When triclinic Na$_{3}$Ni$_{5}$O$_{10}$Br$_{2}$ in No. 1 (element: Ni) is calculated with PET-OMat, harmonic (on a structure that the potential relaxed and DFT didn't), the wavenumber of the lowest-lying q = 0 optical phonon computed with an ML potential (negative for an unstable mode) is 22 cm⁻¹, the MLIP highest zone-center phonon frequency without the non-analytical correction is 646 cm⁻¹, the minimum phonon frequency over cell-doubling q-points with a machine-learned interatomic potential (negative values denote imaginary frequencies) is -20 cm⁻¹, the wavenumber of the largest imaginary mode from a machine-learned force field (written as negative, 0 if absent) is -20 cm⁻¹ and the phonon ω$_{max}$ (MLIP) is 646 cm⁻¹.
We ran r²SCAN+U+rVV10 on orthorhombic MnSeO$_{4}$ in No. 62 and found that its volume per atom is 13 Å3/atom. As measured, it has a volume of 13.39 Å³/atom (diffraction).
When tetragonal CoCr$_{5}$S$_{8}$ in No. 119 is calculated with r2SCAN meta-GGA, the net magnetic moment μ is 0.9 μB/atom.
When monoclinic Ni$_{5}$Zr$_{3}$Te$_{6}$ in No. 8 is calculated with r²SCAN+rVV10, the formation energy per atom is -0.6 eV atom⁻¹.
We ran r²SCAN+rVV10 on orthorhombic RbCeHgSe$_{3}$ in No. 63 and found that its formation energy per atom is -1.4 eV atom⁻¹.
We ran r2SCAN meta-GGA on cubic LiCa$_{2}$Ga in No. 225 and found that its calculated density is 2.50 g/cm3, its E$_{hull}$ (compound itself excluded from the hull) is -4 meV atom⁻¹, its cohesive energy of the solid is 2.46 eV atom⁻¹ and its DOS at E$_{F}$ is 0.54 per eV per atom.
When Na2MnO4 in Cmcm (bands: r2scan, kelvin: 600) is calculated with r²SCAN+DMFT on the frontier bands at 600 K, paramagnetic, the band gap in the paramagnetic state (frontier-band DMFT) is 4.0 eV, the persistent local magnetic moment along one axis in the paramagnetic state (frontier-band DMFT) is 1 μ_B and the instantaneous on-site magnetic moment along a single axis from dynamical mean-field theory applied to the frontier bands is 1 μ_B.
When monoclinic NaCaScO$_{3}$ in No. 12 is calculated with HSE06 hybrid DFT, the calculated band-gap energy is 5.5 eV.
We ran GGA-PBE on Gd4Mg3Au9 in Pm-3m and found that its bulk elastic modulus is 82 GPa.
When hexagonal YPd$_{3}$B$_{2}$ in No. 191 is calculated with r2SCAN meta-GGA, the formation energy per atom is -0.4 eV atom⁻¹.
When monoclinic NaAgLuF$_{5}$ in No. 6 is calculated with r2SCAN meta-GGA, the formation energy per atom is -3.2 eV atom⁻¹.
We ran GGA-PBE on La2Co2I in P63/mmc and found that its calculated density is 6.77 g/cm3, its E$_{hull}$ (compound itself excluded from the hull) is -92 meV atom⁻¹, its cohesive energy of the solid is 4.57 eV atom⁻¹ and its DOS at E$_{F}$ is 0.93 per eV per atom.
We ran r2SCAN meta-GGA on tetragonal Mg$_{5}$Ag$_{8}$ in No. 87 and found that its calculated density is 6.97 g/cm3, its E$_{hull}$ (compound itself excluded from the hull) is 41 meV atom⁻¹, its cohesive energy of the solid is 2.56 eV atom⁻¹ and its DOS at E$_{F}$ is 0.28 per eV per atom.
We ran r²SCANh on tetragonal Rb$_{2}$LiYP$_{2}$ in No. 115 and found that its calculated smallest direct gap is 2.99 eV, its calculated density is 3.17 g/cm3 and its E$_{hull}$ (compound itself excluded from the hull) is -3 meV atom⁻¹.
We ran r²SCAN+rVV10 on rhombohedral SrCa$_{2}$Mn$_{6}$N$_{6}$ in No. 148 and found that its maximum on-site magnetic moment is 3.43 μ_B, its μ_0M_s is 0.00 T and its energy change from FM to the most stable non-FM ordering is -629 meV per magnetic atom.
We ran r²SCAN+rVV10 on trigonal LiSnTa$_{2}$S$_{4}$ in No. 164 and found that its net magnetic moment μ is 0.0 μB/atom.
We ran GGA-PBE on orthorhombic CsKSnTe$_{3}$ in No. 63 and found that its calculated band-gap energy is 0.1 eV.
We ran r2SCAN meta-GGA on PbCu2O4 in I41/a and found that its degree of spin polarisation of a current flowing in the best direction is 0.0 %, its maximum altermagnetic splitting ΔE$_{max}$ is 0.00 eV, its average altermagnetic spin splitting is 0.000 eV and its stabilization energy of the best altermagnetic state over the best non-altermagnetic state is -7.5 meV per magnetic atom.
When monoclinic LiLuSi$_{2}$N$_{4}$ in No. 7 is calculated with r²SCAN, on the structure from r²SCAN, of the electrons alone, at long wavelengths, the r2SCAN refractive index is 2.148 and the r2SCAN birefringence is 0.009.
We ran r2SCAN meta-GGA on orthorhombic RbAsO$_{2}$ in No. 72 and found that its ε$_{∞}$ (r2SCAN) is 2.86.
When CrAs2O7 in P21 is calculated with r²SCAN+U, the calculated smallest direct gap is 0.96 eV.
We ran HSE06 hybrid DFT on tetragonal CdClF in No. 129 and found that its calculated smallest direct gap is 4.07 eV.
We ran r2SCAN meta-GGA on trigonal ordered HfTe$_{0.5}$S$_{1.5}$ in No. 156 and found that its formation energy per atom is -1.6 eV atom⁻¹.
We ran HSEsol on hexagonal RbHgAs in No. 194 and found that its net magnetic moment μ is 0.0 μB/atom.